First-principles data

ordered CuMnAs0.5Sb0.5 (space group P21/m) (-4.5% uniaxial strain along [100]) was studied in SevenNet-0 (machine-learned potential), where its volume equals 16.1 Å3/atom.

Within rigid-ion Morse (force field), BaCaZr2O6 (space group Cmmm) is found to have a volume of 14.2 Å3/atom.

E-phase TiNiSi was studied in PBEsol, where its volume equals 12.8 Å3/atom. Measurements on TiNiSi (Pnma) find a volume of 13.19 Å³/atom (diffraction).

wurtzite AlSb was studied in PET-MAD-S 1.6 (machine-learned potential), where its volume equals 29.5 Å3/atom. Experimentally, AlSb (F-43m) has a volume of 28.86 Å³/atom (diffraction).

Within PET-OMat-S (machine-learned potential), ordered Mg2Sn0.25Si0.25Ge0.5 (space group I4/mmm) is found to have a volume of 22.9 Å3/atom.

Fe4Ni (space group Fmmm) (-1% biaxial strain in the (001) plane) was studied in EAM (force field), where its volume equals 11.3 Å3/atom.

Ge5C (space group P-62m) was studied in LDA, where its volume equals 17.7 Å3/atom.

Within r2SCAN, WC-type WN (+0.5% uniaxial strain along [1-100]) is found to have a volume of 10.3 Å3/atom. When unstrained WN (P-6m2) is measured, the volume is 10.23 Å³/atom (diffraction).